Q: What does DFT-HSE06 give for Ca2Cu(PO4)2 (C2/m) (remark: relaxed again into space group P-1)?
A: The highest zone-centre vibrational wavenumber from HSE06, excluding the LO shift is 1096 cm-1, the integrated molar absorption coefficient of the strongest IR line at the HSE06 level is 1773 km/mol per formula unit, the total IR intensity per unit volume (HSE06) is 44.84 km/mol per Å³ and the fraction of the total IR intensity in the strongest line (HSE06) is 23 %.

Task: estimate the DFT-HSE06 result for La2Bi4O9 (C2).
Answer: highest zone-centre vibrational wavenumber from HSE06, excluding the LO shift 612 cm-1, integrated molar absorption coefficient of the strongest IR line at the HSE06 level 3611 km/mol per formula unit, total IR intensity per unit volume (HSE06) 58.50 km/mol per Å³, fraction of the total IR intensity in the strongest line (HSE06) 24 % and frequency ω of the mode with the highest IR intensity at the HSE06 level 274 cm-1

Task: estimate the DFT-HSE06 result for LiSnCl3 (lithium trichlorostannate) (R3c).
Answer: highest zone-centre vibrational wavenumber from HSE06, excluding the LO shift 291 cm-1, integrated molar absorption coefficient of the strongest IR line at the HSE06 level 334 km/mol per formula unit, total IR intensity per unit volume (HSE06) 9.95 km/mol per Å³, fraction of the total IR intensity in the strongest line (HSE06) 25 % and frequency ω of the mode with the highest IR intensity at the HSE06 level 185 cm-1

Task: estimate the DFT-HSE06 result for K3BS3 (P21/c).
Answer: highest zone-centre vibrational wavenumber from HSE06, excluding the LO shift 852 cm-1, absolute Raman efficiency of the dominant line in the 150 to 450 cm⁻¹ window at the HSE06 level 5.7 10⁻⁹ per cm and steradian, HSE06 Raman efficiency summed over all non-longitudinal modes between 150 and 450 cm⁻¹ 10.8 10⁻⁹ per cm and steradian, HSE06 peak area of the strongest Raman mode in the 150–450 cm⁻¹ region, normalized to the area of the entire spectrum 2 % and wavenumber of the most intense Raman band in the 150–450 cm⁻¹ region at the HSE06 level 269 cm-1

Q: What does DFT-HSE06 give for pseudobrookite-type magnesium dititanate?
A: The highest zone-centre vibrational wavenumber from HSE06, excluding the LO shift is 801 cm-1, the integrated molar absorption coefficient of the strongest IR line at the HSE06 level is 3256 km/mol per formula unit, the total IR intensity per unit volume (HSE06) is 123.49 km/mol per Å³, the fraction of the total IR intensity in the strongest line (HSE06) is 29 % and the frequency ω of the mode with the highest IR intensity at the HSE06 level is 416 cm-1.
When MgTi2O5 (Cmcm) is measured, the highest zone-centre phonon is 784 cm⁻¹ (at room temperature, by Raman spectroscopy, on a powder).

Q: What does DFT-HSE06 give for GaAl2P3 (Cc)?
A: The highest zone-centre vibrational wavenumber from HSE06, excluding the LO shift is 448 cm-1, the integrated molar absorption coefficient of the strongest IR line at the HSE06 level is 731 km/mol per formula unit, the total IR intensity per unit volume (HSE06) is 22.14 km/mol per Å³, the fraction of the total IR intensity in the strongest line (HSE06) is 27 % and the frequency ω of the mode with the highest IR intensity at the HSE06 level is 442 cm-1.

Task: estimate the DFT-HSE06 result for Nb2OsH2 (I4/mmm).
Answer: highest zone-centre vibrational wavenumber from HSE06, excluding the LO shift 1305 cm-1

Q: What does DFT-HSE06 give for BaSn3S4 (Pm)?
A: The highest zone-centre vibrational wavenumber from HSE06, excluding the LO shift is 315 cm-1, the integrated molar absorption coefficient of the strongest IR line at the HSE06 level is 1444 km/mol per formula unit, the total IR intensity per unit volume (HSE06) is 20.82 km/mol per Å³, the fraction of the total IR intensity in the strongest line (HSE06) is 32 % and the frequency ω of the mode with the highest IR intensity at the HSE06 level is 169 cm-1.

Task: estimate the HSE06+D3 result for Ca(OH)I (P6_3mc).
Answer: highest zone-centre vibrational wavenumber from HSE06, excluding the LO shift 3746 cm-1, fraction of the total IR intensity in the strongest line (HSE06) 34 %, integrated molar absorption coefficient of the strongest IR line at the HSE06 level 527 km/mol per formula unit and total IR intensity per unit volume (HSE06) 20.46 km/mol per Å³

Task: estimate the DFT-HSE06 result for cadmium cobaltite spinel.
Answer: highest zone-centre vibrational wavenumber from HSE06, excluding the LO shift 763 cm-1, integrated molar absorption coefficient of the strongest IR line at the HSE06 level 2327 km/mol per formula unit, total IR intensity per unit volume (HSE06) 48.81 km/mol per Å³, fraction of the total IR intensity in the strongest line (HSE06) 66 % and frequency ω of the mode with the highest IR intensity at the HSE06 level 535 cm-1

Q: What does DFT-HSE06 give for BiSc3S6 (P21/m)?
A: The highest zone-centre vibrational wavenumber from HSE06, excluding the LO shift is 359 cm-1, the integrated molar absorption coefficient of the strongest IR line at the HSE06 level is 1217 km/mol per formula unit, the total IR intensity per unit volume (HSE06) is 41.23 km/mol per Å³, the fraction of the total IR intensity in the strongest line (HSE06) is 14 % and the frequency ω of the mode with the highest IR intensity at the HSE06 level is 169 cm-1.

Q: What does DFT-HSE06 give for Cd2OTe (I-42d)?
A: The highest zone-centre vibrational wavenumber from HSE06, excluding the LO shift is 406 cm-1, the integrated molar absorption coefficient of the strongest IR line at the HSE06 level is 1156 km/mol per formula unit, the total IR intensity per unit volume (HSE06) is 22.80 km/mol per Å³, the fraction of the total IR intensity in the strongest line (HSE06) is 53 % and the frequency ω of the mode with the highest IR intensity at the HSE06 level is 351 cm-1.

Q: What does DFT-HSE06 give for La2CoMnO6 (lanthanum cobalt manganese oxide) (C2/m)?
A: The highest zone-centre vibrational wavenumber from HSE06, excluding the LO shift is 679 cm-1, the integrated molar absorption coefficient of the strongest IR line at the HSE06 level is 1314 km/mol per formula unit, the total IR intensity per unit volume (HSE06) is 84.36 km/mol per Å³ and the fraction of the total IR intensity in the strongest line (HSE06) is 13 %.
In experiments on La2CoMnO6 (P21/c), the highest zone-centre phonon is 642 cm⁻¹ (polycrystal, 295 K, Raman).

Task: estimate the HSE06+D3 result for CdSe (cadmium(II) selenide) (P3_221).
Answer: highest zone-centre vibrational wavenumber from HSE06, excluding the LO shift 210 cm-1, HSE06 differential Raman cross section per unit volume of the most intense peak above 50 cm⁻¹ 1973.3 10⁻⁹ per cm and steradian, integrated intensity of the strongest Raman mode normalized to the total spectral area, calculated with HSE06 71 %, total Raman scattering efficiency above 50 cm⁻¹ (HSE06, LO modes excluded) 2762.4 10⁻⁹ per cm and steradian and position of the strongest Raman peak (HSE06) 109 cm-1

Q: What does DFT-HSE06 give for Rb2InAlF6 (Fm-3m)?
A: The highest zone-centre vibrational wavenumber from HSE06, excluding the LO shift is 537 cm-1.

Task: estimate the DFT-HSE06 result for KTb2CuSe4 (Cmcm).
Answer: highest zone-centre vibrational wavenumber from HSE06, excluding the LO shift 207 cm-1, HSE06 differential Raman cross section per unit volume of the most intense peak above 50 cm⁻¹ 232.5 10⁻⁹ per cm and steradian, total Raman scattering efficiency above 50 cm⁻¹ (HSE06, LO modes excluded) 1082.0 10⁻⁹ per cm and steradian, integrated intensity of the strongest Raman mode normalized to the total spectral area, calculated with HSE06 21 % and position of the strongest Raman peak (HSE06) 167 cm-1